Simulation summary

Crystal, Space group, System, Method, Remark, Result, experimental value
Y6CoBr10, P-1, under uniaxial strain of -3% in the [100] direction, PET-OMat-S (machine-learned potential), -, cell volume per atom 32 Å³ per atom, -
CaZn3O4, Amm2, (010) in-plane biaxial strain of -2%, LDA, doubtful, direction-averaged hole mass mh (harmonic mean) 1.028 mₑ, -
MgIn3, P4/mmm, input structure in space group P4/mmm, PBE, -, cell volume per atom 26 Å³ per atom, -
La2MoSbSe2, P-4m2, under 3 GPa pressure, PET-OMat-S (machine-learned potential), -, cell volume per atom 26 Å³ per atom, -
SnWO5, Pmn21, -, PBEsol, -, me* 0.65 mₑ, -
VW3S7Se, P3m1, -, LDA, doubtful: the smearing may have much effect on the result, highest spin moment of any atom 0.029 Bohr magnetons, -
GaAl2PAs2, P3m1, (0001) in-plane biaxial strain of -3.6%, HSE06, -, computed band gap 1.5 eV, -
In2PSb, P3m1, +0.5% uniaxial strain along [0001], B3LYP, "doubtful: the k-mesh, or the interpolation on it, may be too coarse", computed minimum direct band gap 0.531 eV, -
InAlO3, R32, -, r2SCAN, -, cell volume per atom 11 Å³ per atom, -
GeSiO4, Cmmm, -1.5% biaxial strain in the (001) plane, GW (G0W0 from PBE), -, computed band gap 5.8 eV, -
HfZrSi2O8, C222, -0.5% uniaxial strain along [100], PBE, -, distance from zirconium to the furthest atom in its first coordination sphere 2.190 angstrom; average Poisson strain 0.167 %, -
trilithium arsenide, P63/mmc, -, PBEsol, -, cell volume per atom 16 Å³ per atom, volume 16.27 Å³/atom (diffraction)
silver gallate, P3m1, -, PBEsol, -, formation energy from the elements -1.0 eV atom⁻¹, -
BaLa3Sb3S, P-6m2, under 3 GPa pressure, PBE, -, volume change -6.501 %, -
β-PtI2, P21/c, +4.5% shear strain between [100] and [010], PBE0@PBE, -, computed minimum direct band gap 2.347 eV, -
theta-Ni2Si, P63/mmc, at 15 GPa, PBEsol, -, volume change -5.588 %, -
InAlSb2, P-4m2, -, LDA, without LO-TO splitting, maximum zone-center phonon frequency (no LO-TO splitting) 314 cm-1, -
Au3NiSn4, P2/m, -, PET-OMat-S (machine-learned potential), -, formation energy from the elements -0.2 eV atom⁻¹, -
Zn2AsF, R3m, -, PBEsol, -, unit-cell parameter a 4.158 angstrom; lattice constant c 12.99 angstrom; ρ 5.757 g/cm3; avg. NN distance rNN 2.224 angstrom; d_min(As–first shell) 2.423 angstrom; distance from arsenic to the furthest atom in its first coordination sphere 2.428 angstrom, -
B2 nickel monoaluminide, -, under uniaxial strain of -0.8% in the [001] direction, EAM (force field), -, cell volume per atom 11 Å³ per atom, unstrained NiAl (Pm-3m): volume 11.96 Å³/atom (diffraction)
HfZrGe4Si2O16, C2/m, "-2.25% biaxial strain in the (001) plane, other dimensions held", PET-MAD-S 1.6 (machine-learned potential), -, E_strained − E_unstrained 18.78 meV atom⁻¹; average in-plane stress (tensile positive) -14.24 GPa, -
4H-ZnS, P63mc, +1.6% biaxial strain in the (0001) plane, PBE, -, "lowest ω_opt(Γ) (< 0 if imaginary) 54.65 cm-1; relative permittivity εr (electronic contribution, averaged over directions) 5.982; direction-averaged n(0) 2.446", "unstrained ZnS (phase not stated): refractive index 2.37 (single value); unstrained ZnS (zincblende, F-43m): electronic permittivity 5.35"
A15 Nb3Sn, Pm-3n, -, MACE-MPA-0 (machine-learned potential), -, cell volume per atom 19 Å³ per atom, volume 18.42 Å³/atom (diffraction)
TiSi4C5, R3m, under 4 GPa pressure, r2SCAN, -, direction-averaged hole mass mh (harmonic mean) 0.699 mₑ, -